{"compound": "BaSrTi2O6", "space_group": "Fm-3m", "method": "PBEsol", "mean atomic volume [Å^3/atom]": 12.3}
{"compound": "FeZnO2", "space_group": "P4/mmm", "method": "PW91", "mean atomic volume [Å^3/atom]": 10.2}
{"compound": "cubic scandium nitride", "method": "LDA", "mean atomic volume [Å^3/atom]": 10.8, "lab value": "volume = 10.94 Å³/atom (diffraction)"}
{"compound": "In3CoNi2", "space_group": "Cmmm", "method": "PBEsol", "mean atomic volume [Å^3/atom]": 16.7}
{"compound": "SnMgGe2O4", "space_group": "I4mm", "method": "LDA", "mean atomic volume [Å^3/atom]": 14.6}
{"compound": "V2H", "space_group": "C2/m", "system": "-1.5% biaxial strain in the (001) plane", "method": "PET-MAD-S 1.6 (machine-learned potential)", "mean atomic volume [Å^3/atom]": 9.4}
{"compound": "Be3Na2S4", "space_group": "P-6m2", "system": "+2.4% biaxial strain in the (0001) plane", "method": "PET-OMat-S (machine-learned potential)", "mean atomic volume [Å^3/atom]": 21.3}
{"compound": "VNbTa2O10", "space_group": "Pm", "system": "at 3 GPa", "method": "MACE-MPA-0 (machine-learned potential)", "mean atomic volume [Å^3/atom]": 13.7}
{"compound": "VP2O7", "space_group": "P21", "system": "+1.2% biaxial strain in the (100) plane", "method": "SevenNet-0 (machine-learned potential)", "mean atomic volume [Å^3/atom]": 13.5, "lab value": "unstrained VP2O7 (P21): volume = 12.38 Å³/atom (diffraction)"}
{"compound": "ZnTe", "space_group": "P6422", "method": "MACE-MPA-0 (machine-learned potential)", "mean atomic volume [Å^3/atom]": 26.6, "lab value": "ZnTe (F-43m): volume = 28.22 Å³/atom (diffraction)"}
{"compound": "GaAlN2", "space_group": "P3m1", "method": "PET-OMat-S (machine-learned potential)", "mean atomic volume [Å^3/atom]": 11.2}
{"compound": "MoWGeSi3", "space_group": "Pm", "system": "-1% biaxial strain in the (001) plane", "method": "PET-MAD-S 1.6 (machine-learned potential)", "mean atomic volume [Å^3/atom]": 13.5}
{"compound": "MoNb7N8", "space_group": "Pmm2", "system": "+0.8% biaxial strain in the (010) plane", "method": "MACE-MPA-0 (machine-learned potential)", "mean atomic volume [Å^3/atom]": 11.0}
{"compound": "cadmium sulfide", "space_group": "P63mc", "method": "PET-MAD-S 1.6 (machine-learned potential)", "mean atomic volume [Å^3/atom]": 25.4, "lab value": "CdS (F-43m): volume = 24.81 Å³/atom (diffraction)"}
{"compound": "SnRuBa2O6", "space_group": "P4/mmm", "method": "PBE", "mean atomic volume [Å^3/atom]": 14.0}
{"compound": "In2Ga2As3Sb", "space_group": "R3m", "system": "+1.5% uniaxial strain along [0001]", "method": "GFN1-xTB (tight binding)", "mean atomic volume [Å^3/atom]": 26.7}